Simulation summary

Task: estimate the r2SCAN meta-GGA result for KHgPb intermetallic (P6_3/mmc).
Answer: modulus of elasticity in shear 13 GPa and elastic modulus 31 GPa

Task: estimate the r2SCAN meta-GGA result for magnesium antimonide (Mg3Sb2) (P-3m1).
Answer: modulus of elasticity in shear 19 GPa and elastic modulus 51 GPa
Experiment gives Mg3Sb2 (P-3m1) a shear modulus of 15.7 GPa (resonant ultrasound spectroscopy) and a Young's modulus of 41 GPa (approximate value).

Q: What does r2SCAN meta-GGA give for MnCoSn4 intermetallic (P4/nbm)?
A: The modulus of elasticity in shear is 42.3 GPa and the elastic modulus is 105 GPa.

Task: estimate the r2SCAN meta-GGA result for tungsten rhenium boride (WReB) (Fmmm).
Answer: modulus of elasticity in shear 174 GPa and elastic modulus 452 GPa

Q: What does DFT (PBE) give for N4Si2Zr (Imma)?
A: The modulus of elasticity in shear is 136 GPa and the elastic modulus is 342 GPa.

Q: What does DFT (PBE) give for MgSc2S4 (Fd-3m) (no spin)?
A: The modulus of elasticity in shear is 26 GPa and the elastic modulus is 70 GPa.

Task: estimate the r2SCAN meta-GGA result for neodymium iridium silicide (NdIrSi3) (I4mm).
Answer: modulus of elasticity in shear 70 GPa and elastic modulus 179 GPa

Q: What does r2SCAN meta-GGA give for γ-BLiO2?
A: The modulus of elasticity in shear is 120.7 GPa and the elastic modulus is 294 GPa.

Q: What does DFT (PBE) give for cubic perovskite EuNbO3?
A: The modulus of elasticity in shear is 72 GPa and the elastic modulus is 190 GPa.

Q: What does r2SCAN+rVV10 give for NaTl2BiF6 (C2/c)?
A: The modulus of elasticity in shear is 16 GPa and the elastic modulus is 41 GPa.

Task: estimate the r2SCAN+rVV10 result for BaIN2P (C222_1).
Answer: modulus of elasticity in shear 35 GPa and elastic modulus 86 GPa

Task: estimate the DFT (PBE) result for La3Ta2N6 (I4/mmm).
Answer: modulus of elasticity in shear 83 GPa and elastic modulus 212 GPa